Simulation summary

Q: What does DFT-r2SCAN give for calcium peroxide [Pna21]?
A: The compression modulus is 101 GPa.

Task: estimate the DFT-r2SCAN result for CeNCl [P4/nmm].
Answer: formation energy per atom -2.15 eV atom⁻¹

Q: What does r²SCAN + spin-orbit coupling give for RbSnAs [P63mc]?
A: The spin-splitting energy ΔE (VB) is 64 meV, the CB spin splitting is 17 meV and the linear spin-splitting coefficient of the conduction band is 0.72 eV Å.

Task: estimate the r²SCAN+U result for CuMn2O6 [P-31m].
Answer: Im ε_inter at ħω = 3 eV 6.5 and Im ε_inter at ħω = 5 eV 7.0

Q: What does DFT-r2SCAN give for CaAgW2O8 [P-1]?
A: The elastic stiffness constant C45 is 2.5 GPa, the elastic stiffness constant C46 is -16.2 GPa and the elastic stiffness constant C56 is -5.1 GPa.

Task: estimate the r²SCAN+rVV10 result for LaCrTe3 [Pnma].
Answer: magnitude of e²qQ/h at the Cr site 2.82 MHz and highest ν_NQR(Cr) 1.57 MHz

Q: What does DFT-r2SCAN give for Zr5CuGe3 [P63/mcm]?
A: The plasma energy is 2.85 eV, the r.m.s. Fermi speed is 2.93 ×10⁵ m/s, the interconnect figure of merit ρλ is 19.4 ×10⁻¹⁶ Ω m², the ħω_p,min is 1.97 eV, the largest intraband plasma frequency is 4.07 eV and the ρλ along the most favorable axis is 10.1 ×10⁻¹⁶ Ω m².

Task: estimate the DFT-r2SCAN result for Sc6RhO12 [R-3].
Answer: maximum integrated spin magnetization within an atomic sphere 1.25 μ_B

Task: estimate the DFT-r2SCAN result for YScGa [P-62m].
Answer: product of resistivity and electron mean free path along the least favourable axis 51.9 ×10⁻¹⁶ Ω m² and spin polarization of the current 27 %

Task: estimate the r²SCAN+U result for K2Mn(SO4)2·4H2O [P-1].
Answer: cell volume per atom 11.3 A^3/atom
Experiment gives K2MnH8S2O12 (C2/c) a volume of 11.36 Å³/atom (diffraction).

Q: What does r²SCAN+rVV10 shifted to the HSE06 gap give for C14H9Cu2N5S2 [P-1]?
A: The RI (long-wavelength limit) is 2.08, the clamped-ion dielectric permittivity ε(∞) is 4.32, the real part of the complex refractive index at 589 nm is 2.28, the long-wavelength Δn is 0.632, the birefringence at 589 nm is 0.884 and the direct absorption edge (α = 1 μm⁻¹) is 2.27 eV.

Task: estimate the r²SCAN+rVV10 result for Rb3HoAc2Te6 [C2/m].
Answer: effective hole mass parallel to a 0.58 mₑ, hole effective mass along the b axis 0.59 mₑ and effective hole mass along the ab-plane normal 2.6 mₑ

Task: estimate the r²SCAN+rVV10 result for C4H12CuN10O2 [P21/c].
Answer: compression modulus 21 GPa

Q: What does r²SCAN+rVV10 give for C8H8CdN6S2 [P21/c]?
A: The calculated lowest direct bandgap is 4.59 eV.

Task: estimate the DFT-r2SCAN result for La2Ni5Cu5 [Pmmm].
Answer: lightness in the CIE L*a*b* color space 82, a* -1, b* (CIELAB color) 4 and chroma C* 4

Q: What does DFT-r2SCAN give for YSc2Au6 [C2/m]?
A: The unscreened Drude ħω_p is 3.43 eV, the minimum unscreened plasma energy over polarizations is 3.30 eV, the lowest-energy plasmon is 11.48 eV, the solar absorptance of an opaque sample is 46 %, the visible light transmission (VLT) through a 10 nm film is 28 % and the width of the photon-energy range with hyperbolic dispersion is 0.00 eV.